Computed values

Calculations on TiCuAl2 (R3m) with LDA yield a DOS within ~0.2 eV of E<sub>F</sub> of 0.579 states/eV per atom.
With r2SCAN+rVV10, we obtain for Mo1 Se3 Te1 Zr1 (P3m1) (biaxial ε<sub>∥</sub> = -2.4%, (0001) plane) a length of lattice vector a of 3.438 Å, a lattice constant c of 13.65 Å, a density ρ of 6.559 g/cm³, an average nearest-neighbor distance of 2.640 Å, a min. Te–1NN distance of 2.929 Å and a distance from tellurium to the furthest atom in its first coordination sphere of 2.929 Å.
With PBEsol, we obtain for Bi1 Rh2 (Fm-3m) a compression modulus of 155 GPa.
Calculations on I6 Na3 Sc1 (Fm-3m) (at a pressure of 3 GPa) with PBEsol yield a calculated minimum direct band gap of 1.968 eV.
With PBEsol, we obtain for Ga3 V1 (Pm-3n) (at a pressure of 10 GPa) (remark: not the ground state; doubtful) a length of lattice vector a of 4.840 Å, a density ρ of 7.621 g/cm³, an average nearest-neighbor distance of 2.491 Å, a min. Ga–1NN distance of 2.420 Å, a distance from gallium to the furthest atom in its first coordination sphere of 2.964 Å and a ΔV/V<sub>0</sub> of -9.554 %.
Calculations on monoclinic AlNbO4 (C2/m) (+0.5% uniaxial strain along [100]) with RPBE (remark: doubtful) yield a harmonic mean of the directional hole effective masses of 3.193 mₑ.
With PBEsol, we obtain for lithium nitridoferrate(III) (Li<sub>3</sub>FeN<sub>2</sub>) (Ibam) (+0.5% axial strain in the [010] direction) a length of lattice vector a of 4.752 Å, a unit-cell parameter b of 9.446 Å, a lattice constant c of 4.610 Å, a density ρ of 3.360 g/cm³, an average nearest-neighbor distance of 1.976 Å and a min. N–1NN distance of 1.889 Å. In experiments on Li3FeN2 (Ibam), a = 4.872, b = 9.677, c = 4.792 Å (powder, X-ray diffraction, on the paper's own axes).
With PBEsol, we obtain for Al3 As2 P1 (P6<sub>3</sub>mc) a harmonic mean of the directional hole effective masses of 0.316 mₑ.
Calculations on Hf1 N4 Si2 (Pm) with GFN1-xTB (tight binding) yield a calculated band gap of 1.64 eV.
With PBEsol, we obtain for double perovskite Ba<sub>2</sub>ScNbO<sub>6</sub> a lowest ω<sub>opt</sub>(Γ) (< 0 if imaginary) of 85.48 cm-1, an orientationally averaged electronic relative permittivity ε<sub>r</sub>,∞ of 5.252, a directionally averaged long-wavelength refractive index of 2.292 and a n<sub>e</sub> − n<sub>o</sub> of 0.000.
With HSE06@PBE, we obtain for CsAgO (I4/mmm) a calculated minimum direct band gap of 2.951 eV.
Calculations on Ni4 O8 Si1 Ti1 (F-43m) with PBEsol yield an E<sub>form</sub> of -1.61 eV atom⁻¹.
Calculations on Hf2 O6 Sn1 Sr1 (P4/mmm) with PBEsol yield a V/N of 13.7 A^3/atom.
Calculations on Nb1 O5 Ta1 (Cmcm) with HSE06 yield a calculated band gap of 2.68 eV.
Calculations on Ca1 Na5 P3 Sr1 (I-4m2) with PBEsol (remark: doubtful: it includes the strain energy of another functional's geometry) yield an E<sub>form</sub> of -0.54 eV atom⁻¹.
With PET-OMAD-S+D3(BJ) (machine-learned potential), we obtain for S4 Se4 Sn3 Ti1 (P3m1) a V/N of 21.6 A^3/atom.